AlInB2N4 [Pm, no. 6] (+2% biaxial strain in the (010) plane) was studied in HSE06@PBE, where its computed E_gap equals 1.68 eV.
AlYO3 [Imma, no. 74] (+1% biaxial strain in the (001) plane) was studied in GGA-PBEsol, where its distance from Al to its farthest first-shell neighbor equals 1.932 angstrom and its strain perpendicular to the (001) plane equals -0.560 %.
Within GGA-PBE, AlGaAsSb [P3m1, no. 156] (+0.8% biaxial strain in the (0001) plane) is found to have a unit cell dimension a of 4.244 angstrom, a c-axis length of 6.929 angstrom, a mass per unit volume of 4.507 g/cm³, a mean distance to the closest neighbouring atom of 2.553 angstrom, a minimum first-shell coordination distance d_min of Al of 2.559 angstrom and a distance from Al to its farthest first-shell neighbor of 2.705 angstrom.
Within LDA+SOC, Sn2CGe [Pmm2, no. 25] is found to have a computed E_gap of 0.00 eV.
Hf5C2N3 [R-3m] (-1.5% biaxial strain in the (0001) plane) was studied in GGA-PBE, where its atomic volume equals 11.8 A^3/atom.
Within PET-MAD-S 1.6+D3(BJ) (machine-learned potential), Al4GaInAs6 [C222, no. 21] (+1.2% biaxial strain in the (001) plane) is found to have an atomic volume of 23.7 A^3/atom.
Within GGA-PBEsol, MoW2HfSi4 [Pmmm, no. 47] (at 10 GPa) is found to have a computed E_gap of 0.00 eV.
Within GGA-PBE, Ta2LiCsO6 [Pmm2, no. 25] is found to have a computed E_gap of 2.80 eV.
In [Pm-3m, no. 221] was studied in r2SCAN+D3(BJ), where its density of states within about 0.2 eV of the Fermi energy equals 0.510 states/eV per atom and its Fermi-surface average of vF equals 14.28 10⁵ m/s.
AuRbO2 [Cmcm, no. 63] was studied in GLLB-SC, where its computed direct gap Eg,dir equals 3.293 eV.
TiSnPb2O6 [P4mm, no. 99] (started as Cm) was studied in MACE-MPA-0 (machine-learned potential), where its atomic volume equals 13.8 A^3/atom.
Ga3InS4 [P3m1, no. 156] (+1% biaxial strain in the (0001) plane) was studied in rev-vdW-DF2, where its directionally averaged hole effective mass (harmonic mean) equals 0.325 m0, its elastic strain energy equals 1.433 meV/atom and its half-trace of the in-plane stress tensor (compression negative) equals 1.128 GPa.
Al2LuLaO6 [Imm2, no. 44] was studied in GGA-PBE, where its atomic volume equals 10.6 A^3/atom.
Within GGA-PBEsol, a free-standing 2D crystal of SnZnBr6 (+4% biaxial strain in its plane) is found to have an electron affinity χ of 5.21 eV.
Sn3TeSSe4 [Cm, no. 8] was studied in GGA-PBEsol, where its atomic volume equals 26.2 A^3/atom.
TiZrN2 [P4/mmm] was studied in vdW-DF-C09, where its density of states within about 0.2 eV of the Fermi energy equals 0.417 states/eV per atom and its Fermi-surface average of vF equals 7.338 10⁵ m/s.
WNiAu [P63/mmc] was studied in GGA-PBE, where its atomic volume equals 14.5 A^3/atom.
Within PET-OMat-S (machine-learned potential), MoSi2C3 [P3m1, no. 156] is found to have a lowest optical phonon frequency at Γ (imaginary shown as negative) of 64.90 cm-1.
Within HSE03, ZrSiO4 [Cmmm, no. 65] is found to have a computed E_gap of 2.80 eV. When ZrSiO4 (I41/amd) is measured, the band gap is 7.1 eV (estimate from synchrotron-excited luminescence spectra).
Within PET-MAD-S 1.6+D3(BJ) (machine-learned potential), Ga4TeSe3 [P2/m] (+4.5% biaxial strain in the (001) plane) is found to have an elastic strain energy of 32.04 meV/atom and a half-trace of the in-plane stress tensor (compression negative) of 4.095 GPa.
Cs2PtCl4 [P4/mmm] was studied in r²SCAN (remark: without LO-TO splitting), where its maximum zone-center phonon frequency (no LO-TO splitting) equals 322 cm-1.
Li2SrNb2O7 [I4/mmm] (-1% biaxial strain in the (001) plane) was studied in GGA-PBE, where its atomic volume equals 12.2 A^3/atom. Experimentally, unstrained Li2SrNb2O7 (I4/mmm) has a volume of 11.76 Å³/atom (diffraction).
Ba2TiSnO6 [P4/mmm] (+1% uniaxial strain along [001]) was studied in r²SCAN, where its elastic strain energy equals 0.891 meV/atom and its uniaxial stress (tension positive) equals 2.366 GPa.
Within GGA-PBE, hcp Al (-0.8% biaxial strain in the (0001) plane) (remark: without LO-TO splitting) is found to have a maximum zone-center phonon frequency (no LO-TO splitting) of 313 cm-1.